| Formula | Space group | System | Functional | Remark | Result | observed |
|---|---|---|---|---|---|---|
| GaAl2As3 | Immm, no. 71 | point defect Si_{Al}, with 10% silicon | GGA-PBEsol | - | N(E) within ~0.4 eV of E_F 0.426 states/eV per atom | - |
| Ti2GaAs3 | P-6m2 | - | GGA-PBEsol | - | N(E) within ~0.4 eV of E_F 0.513 states/eV per atom | - |
| SnSi5C4Ge2 | P1, no. 1 | neutral point defect V_{Si} (site 2 of 5), 24-site supercell | revTPSS | - | N(E) within ~0.4 eV of E_F 0.154 states/eV per atom | - |
| ordered Si0.5Sn0.5 | P3m1, no. 156 | - | GGA-PBE | doubtful | N(E) within ~0.4 eV of E_F 0.164 states/eV per atom | - |
| TiNbRu4Al2 | R-3m, no. 166 | neutral point defect V_{Al}, 32-site supercell | r²SCAN | doubtful | N(E) within ~0.4 eV of E_F 0.629 states/eV per atom | - |
| Ti3Ni3Al2 | Pm, no. 6 | - | GGA-PBEsol | - | N(E) within ~0.4 eV of E_F 0.918 states/eV per atom | - |
| Ti4CN3 | R-3m, no. 166 | - | DFT-LDA | - | N(E) within ~0.4 eV of E_F 0.360 states/eV per atom | - |
| LiPtF6 | R-3, no. 148 | neutral point defect F_{i}, 32-site supercell | GGA-PBEsol | - | N(E) within ~0.4 eV of E_F 0.593 states/eV per atom | - |
| Ta2Nb2AsP3 | Pmm2, no. 25 | point defect Si_{P} (next to 6 Nb), with 8.33% silicon | LAK | - | N(E) within ~0.4 eV of E_F 0.214 states/eV per atom | - |
| ScRuP | P-62m, no. 189 | neutral point defect Sc_{Ru}, 27-site supercell | DFT-LDA | - | N(E) within ~0.4 eV of E_F 0.422 states/eV per atom | - |
| Tc | Fm-3m | - | GGA-PBE | - | N(E) within ~0.4 eV of E_F 1.084 states/eV per atom | - |
| LaIrGe3 | I4mm, no. 107 | point defect Ga_{Ge} (4-fold site), with 16.7% gallium | r²SCAN | - | N(E) within ~0.4 eV of E_F 0.300 states/eV per atom | - |
| MoSeTe | Pmn21 | As substituting for Te (site 1 of 2), 25% As | DFT-LDA | - | N(E) within ~0.4 eV of E_F 0.366 states/eV per atom | - |
| V3CN2 | P-3m1, no. 164 | neutral point defect Vac_{V} (next to 6 N), 24-site supercell | GGA-PBE | - | N(E) within ~0.4 eV of E_F 0.649 states/eV per atom | - |
| SnPb2SiGe4 | Amm2, no. 38 | - | GGA-PBE | - | N(E) within ~0.4 eV of E_F 0.163 states/eV per atom; frequency of the highest optical mode at Γ in the computed cell 313.0 cm-1; enthalpy of mixing ΔH_mix from the Amm2 end members SnSi3Ge4 and SnPb3Ge4 38.42 meV atom⁻¹ | - |
| Sn2CGe | Cm, no. 8 | point defect Al_{Sn} (next to 1 C), sublattice concentration 1/18 | RPBE | - | N(E) within ~0.4 eV of E_F 0.117 states/eV per atom | - |
| TaWMo2P4 | Cm, no. 8 | - | GGA-PBE | - | N(E) within ~0.4 eV of E_F 0.461 states/eV per atom | - |
| PtSTe | P3m1, no. 156 | point defect As_{S}, sublattice concentration 1/9 | DFT-LDA | - | N(E) within ~0.4 eV of E_F 0.276 states/eV per atom | - |
| SnGe | P-3m1 | - | GGA-PBE | - | N(E) within ~0.4 eV of E_F 0.197 states/eV per atom | - |
| MoCoSi | F-43m, no. 216 | - | GGA-PBE | doubtful | N(E) within ~0.4 eV of E_F 1.026 states/eV per atom; degree of spin polarisation around E_F 36.66 % | - |
| NbSnS2 | P63/mmc | - | GGA-PBEsol | - | N(E) within ~0.4 eV of E_F 0.342 states/eV per atom | - |
| Hf2ZrW3N6 | P3, no. 143 | - | GGA-PBE | - | N(E) within ~0.4 eV of E_F 0.162 states/eV per atom; enthalpy of mixing ΔH_mix from the P-6 end members HfWN2 and ZrWN2 1.592 meV atom⁻¹ | - |
| CeCo2Si2 | I4/mmm, no. 139 | point defect Y_{Ce}, sublattice concentration 1/5 | GGA-PBEsol | - | N(E) within ~0.4 eV of E_F 1.163 states/eV per atom | - |
| Pt4GeSi3 | Pm | neutral H interstitial, 32-atom cell | GGA-PBE | - | N(E) within ~0.4 eV of E_F 0.267 states/eV per atom | - |
| KRbWCl6 | F-43m, no. 216 | - | AM05 | - | N(E) within ~0.4 eV of E_F 0.801 states/eV per atom | - |
| IrPtSi2 | P21/m, no. 11 | point defect Sb_{Si} (6-fold site), sublattice concentration 1/16 | GGA-PBEsol | - | N(E) within ~0.4 eV of E_F 0.173 states/eV per atom | - |
| Sr2RuHfO6 | I4/m, no. 87 | point defect F_{O} (4-fold site), with 16.7% fluorine | GGA-PBE | doubtful: the average over energy may be far from the value at the Fermi level itself, and can even change the other way | N(E) within ~0.4 eV of E_F 0.307 states/eV per atom; degree of spin polarisation around E_F -70.92 % | - |
| ordered HgS0.5Te0.5 | R3m, no. 160 | point defect As_{Te}, sublattice concentration 1/7 | DFT-LDA | - | N(E) within ~0.4 eV of E_F 0.191 states/eV per atom | - |
| WMo6C7 | P-6m2 | V substituting for Mo (site 1 of 3), 16.7% V | r²SCAN | - | N(E) within ~0.4 eV of E_F 0.302 states/eV per atom | - |
| TaWMoN3 | Pmn21 | - | GGA-PBEsol | - | N(E) within ~0.4 eV of E_F 0.445 states/eV per atom | - |
| AlB2-type CrB2 | P6/mmm | - | GGA-PBEsol | - | N(E) within ~0.4 eV of E_F 0.748 states/eV per atom; degree of spin polarisation around E_F 42.89 %; largest atomic spin magnetic moment 0.547 Bohr magnetons; unscreened plasma energy averaged over polarisation directions 5.715 eV; Drude ħω_p (ab-plane component) 5.271 eV; Drude plasma energy ħω_p along the c axis 6.513 eV | ordered moment 0.5 μB (hexagonal C32 (AlB2-type), single crystal, for Cr, neutron scattering) |
| Co2NiSi6 | P-3m1, no. 164 | point defect Sb_{Si} (next to 1 Co and 3 Ni), sublattice concentration 1/24 | GGA-PBEsol | - | N(E) within ~0.4 eV of E_F 0.223 states/eV per atom | - |